MACE-MPA-0 (machine-learned potential) predicts that CoNi intermetallic [Imma] has an E_form of 0.0 eV per atom. HSE06 predicts that a freestanding sheet of FeGaO2I2 has a net magnetization of 0.0 μ_B/atom. PBE predicts that Co2PtNi2 intermetallic [R-3m] (remark: doubtful: it includes the strain energy of another functional's geometry) has an E_form of 0.1 eV per atom. PBEsol gives HfTaSi2 [Pmmm] an E_form of -0.4 eV per atom. Stillinger-Weber (force field) predicts that Cd3Zn3TeS2Se3 [P31m] has a compression modulus of 65 GPa. PBE gives Al2NP [R-3m] (remark: without LO-TO splitting) a highest-frequency Γ mode without LO–TO splitting of 481 cm-1. PBEsol gives La8O8STe3 [P4/mmm] a me* of 0.84 m₀. LDA predicts that tin lead silicide (Sn2PbSi) [P2_1/m] has a DOS within ~0.2 eV of EF of 0.055 states/eV per atom. HSEsol gives ordered Ge0.75Si0.25 [P-6m2] (-3% [0001] uniaxial strain) a calculated lowest direct bandgap of 0.502 eV. LAK gives MgZn2S3 [Pmn21] (on the lattice of MgCd2S3) an orientationally averaged effective hole mass (harmonic average) of 0.606 m₀. MACE-MPA-0 (machine-learned potential) predicts that NbW2Mo2 intermetallic [Fmm2] (-1.5% (001) biaxial strain) has a V/N of 16 Å³ per atom. r2SCAN predicts that Pt3CoSiGe3 [Pm] has a V/N of 15 Å³ per atom. Stillinger-Weber (force field) predicts that Cd3SeTe2 [Imm2] (remark: without LO-TO splitting) has a highest-frequency Γ mode without LO–TO splitting of 237 cm-1. AM05 gives TaVMoSi6 [P2] (+2.4% biaxial strain in the (001) plane, other dimensions held) a DOS within ~0.2 eV of EF of 0.451 states/eV per atom. PBEsol predicts that cobalt vanadium zirconium silicide (Co4VZrSi4) [C2/m] has a DOS within ~0.2 eV of EF of 0.593 states/eV per atom, a spin polarisation near the Fermi level of 6.46 % and a largest local magnetic moment (spin contribution) of 0.419 μB. PET-OMAD-S (machine-learned potential) predicts that zinc metasilicate [Ibam] ((001) biaxial strain, ε∥ = -2.25%, ε⊥ = 0) has a ΔE vs. the undeformed cell of 1.394 meV per atom and an average in-plane stress (tensile positive) of -0.695 GPa. GFN1-xTB (tight binding) predicts that W7Mo [C2/m] (+1.2% biaxial strain in the (001) plane) has a ΔE vs. the undeformed cell of 7.393 meV per atom and an average in-plane stress (tensile positive) of 5.293 GPa. r2SCAN gives cubic scandium nitride a lattice parameter along the a axis of 4.510 Å, a mass density of 4.269 g/cm^3, a mean nearest-neighbor separation of 2.255 Å, a smallest first-neighbour distance of nitrogen of 2.255 Å and a longest center-to-vertex distance in the N coordination polyhedron of 2.255 Å. Experimentally, it has a = 4.44 Å (diffraction) and a density of 4.21 g/cm³ (cubic, theoretical density). PBEsol predicts that MnP-type FeAs [Pnma] (+3% biaxial strain in the (001) plane) has a largest local magnetic moment (spin contribution) of 1.089 μB and an average in-plane stress (tensile positive) of 7.994 GPa. When unstrained FeAs (MnP type, Pnma) is measured, the ordered moment is 0.5 μB (for Fe, double-helical magnetic order). r2SCAN predicts that a freestanding sheet of BiSbTe3 (remark: doubtful) has a valence band maximum below the vacuum level of 5.3 eV. LDA predicts that B2 CoAl [Pm-3m] (at 10 GPa) has a V/N of 11 Å³ per atom. LDA predicts that ordered Ga0.25Al0.75As [Cm] (remark: doubtful) has an ε(0) of 12. PBEsol predicts that In2GaScN4 [I-4] (+0.8% biaxial strain in the (100) plane) has a calculated lowest direct bandgap of 1.572 eV. HSE06@PBE gives In2YAlN4 [P3m1] (+0.75% biaxial strain in the (0001) plane) a calculated band-gap energy of 1.6 eV. PBEsol gives CuCo2O2S2 [Imma] (+1% uniaxial strain along [001]) a V/N of 12 Å³ per atom. GFN1-xTB (tight binding) gives GeSi2N4 [P2_1/m] (+1% [001] uniaxial strain) a me* of 0.96 m₀. PBE predicts that titanium niobium silicide (Ti3NbSi8) [Cm] has a mean distance d_avg of the 10 nearest atoms from the Nb site of 2.700 Å. LDA predicts that Ti2Cl3Br3 [Pm] has a V/N of 24 Å³ per atom. r²SCAN+D3(BJ) predicts that bismuth monoiodide [P6_3/mmc] has a DOS within ~0.2 eV of EF of 1.076 states/eV per atom, an average electron speed at the Fermi level of 4.876 10⁵ m/s and a total energy with respect to the C2/m structure of 859.0 meV per atom. PBE predicts that Ba2Mn2Sb2O [P63/mmc] has a lattice parameter along the a axis of 4.743 Å, a unit-cell parameter c of 20.11 Å, a mass density of 5.459 g/cm^3, a mean nearest-neighbor separation of 2.573 Å, a smallest first-neighbour distance of oxygen of 2.013 Å and a longest center-to-vertex distance in the O coordination polyhedron of 2.013 Å. Experimentally, Ba2Mn2Sb2O (P63/mmc) has a = 4.71, c = 20.04 Å (diffraction). PBE predicts that In5P3As2 [I-4m2] has a compression modulus of 53 GPa. SevenNet-l3i5 (machine-learned potential) gives ZrGe2SiO8 [Amm2] an E_form of -2.1 eV per atom.